NiCu3 (R-3m), -2% biaxial strain in the (0001) plane by LDA -> atomic volume 10.3 Å^3/atom
Sc<sub>2</sub>GaAlO<sub>6</sub> (#8), at the lattice parameters of In<sub>2</sub>GaAlO<sub>6</sub> by LDA -> average electron effective mass 0.50 m_e
C49 HfSi<sub>2</sub> (#63) by LDA -> heat of formation -0.67 eV atom⁻¹
ZnP<sub>4</sub> (#92) by PBEsol -> calculated E<sub>gap</sub> 0.63 eV
HfMoO<sub>5</sub> (#6), ε<sub>biax</sub> = +1.5% in the (001) plane by PBEsol -> calculated E<sub>gap</sub> 0.43 eV
Mn<sub>2</sub>FeGe (#40), -4.5% axial strain along [001] at fixed cross-section by PBE -> mean nearest-neighbor separation 2.412 Å, minimum distance from Mn to its nearest neighbors 2.374 Å, largest Mn–ligand distance in the first coordination shell 2.624 Å
InB<sub>3</sub>N<sub>2</sub>P<sub>2</sub> (#25) by PBE+D3(BJ) -> density 3.631 g/cm^3, mean nearest-neighbor separation 1.642 Å, a-axis length 3.156 Å, length of lattice vector b 6.112 Å, lattice constant c 5.624 Å, mean bond length between the In site and its 2 nearest neighbours 1.950 Å
WMoSe<sub>4</sub> (#187), ε<sub>biax</sub> = +0.75% in the (0001) plane by B3PW91 -> calculated E<sub>gap</sub> 1.70 eV [observed: Mo0.5W0.5Se2 (monolayer, P63/mmc): optical gap 1.65 eV (monolayer, 12 K, photoluminescence)]
InGaP<sub>2</sub> (#156) by LDA -> heat of formation -0.28 eV atom⁻¹
ZnSiO<sub>3</sub> (#44), ε<sub>biax</sub> = +2.4% in the (100) plane by PBEsol -> largest O–ligand distance in the first coordination shell 2.041 Å, lattice strain Δd/d<sub>0</sub> of the (100) planes -1.048 %
CdZn<sub>4</sub>S<sub>5</sub> (#119) by LDA (remark: without LO-TO splitting) -> highest phonon wavenumber at q = 0 (without LO–TO splitting) 342 cm^-1
AgCuAl (#107) by PET-OMat-S (machine-learned potential) (remark: without LO-TO splitting) -> highest phonon wavenumber at q = 0 (without LO–TO splitting) 241 cm^-1
ZnMnSeTe (#166), ferromagnetic order by LDA -> atomic volume 19.0 Å^3/atom
W<sub>2</sub>NbCrN<sub>4</sub> (#156) by r2SCAN -> atomic volume 9.8 Å^3/atom
HgTe (#216), under 4 GPa by PBEsol -> atomic volume 32.2 Å^3/atom [observed: HgTe (F-43m) at ambient pressure: volume 33.50 Å³/atom (diffraction)]
BaSrHf2O6 (P4/mmm, No. 123), +1% axial strain in the [001] direction by PBEsol -> atomic volume 14.2 Å^3/atom